Computed values

According to r²SCAN, tetragonal Ba2Ca4O8Ti (space group I4/mmm, No. 139) has a calculated smallest direct gap of 3.066 eV. According to PBEsol, Fe2Co3Cu3 (space group P-4m2) (-1% uniaxial strain along [110]) has a density of states within about 0.2 eV of the Fermi level of 0.701 states/eV per atom, a spin polarisation near the Fermi level of -50.97 %, a largest spin moment on one atom of 2.639 μB, an energy relative to the unstrained cell of 0.823 meV/atom and a uniaxial stress, positive in tension of -2.299 GPa. According to GFN1-xTB (tight binding), Ti3TaC2N2 (space group R-3m) (+2.25% biaxial strain in the (10-10) plane, other dimensions held) has an energy relative to the unstrained cell of 15.66 meV/atom and a mean in-plane stress, positive in tension of 11.36 GPa. At the PET-OMat-S (machine-learned potential) level, HP2-S2Si shows a volume of 24.1 Å³ per atom. Experimentally, S2Si (I-42d) has a volume of 21.34 Å³/atom (diffraction). According to r²SCAN+D3(BJ), SeOCl2 (space group P21/m) has a volume of 24.5 Å³ per atom. At the PBEsol level, rhombohedral FeK2O6Ru (space group R3m, No. 160) (-1.5% [0001] uniaxial strain, lateral dimensions fixed) shows a density of states within about 0.2 eV of the Fermi level of 0.351 states/eV per atom, a spin polarisation near the Fermi level of -24.42 %, a largest spin moment on one atom of 1.142 μB, an energy relative to the unstrained cell of 0.937 meV/atom and a uniaxial stress, positive in tension of -1.077 GPa. According to r²SCAN, monoclinic C3Nb2Ta2Ti2 (space group C2/m, No. 12) has a density of states within about 0.2 eV of the Fermi level of 0.447 states/eV per atom. At the LDA level, cubic C3Ge5 (space group P-43m, No. 215) shows a shear modulus (Hill average) of 99.76 GPa, a Young's modulus (Hill average) of 242.6 GPa, an elastic constant C11 of 241.8 GPa, an elastic constant C12 of 92.76 GPa, an elastic constant C44 of 121.3 GPa and a Poisson's ratio (Hill average) of 0.216. According to HISS, UNi2In (space group Fm-3m) (+3.6% biaxial strain in the (001) plane, other dimensions held) has a calculated band gap of 0.00 eV. In the lab, unstrained UNi2In (MnCu2Al type, Fm-3m) shows a band gap of 0 eV (a metal, no gap). According to PET-MAD-S 1.6 (machine-learned potential), tetragonal CdMgPd2Sr (space group I-4m2, No. 119) has a bulk modulus of 65 GPa. At the HSE06+D3 level, hexagonal I3Lu (space group P6_3/m, No. 176) (remark: doubtful: the differences between the cells may be largely numerical noise or rounding) shows an electron effective mass of 0.72 electron masses. At the r²SCAN level, orthorhombic AgAuCa4O6 (space group Cmcm, No. 63) (at a pressure of 20 GPa) shows a lattice constant a of 12.08 Å, a lattice constant b of 4.934 Å, a lattice constant c of 9.568 Å, a density of 6.537 g/cm³, a mean distance to the nearest neighbour of 2.069 Å and a mean distance from the Ca site to its 7 nearest neighbours of 2.405 Å.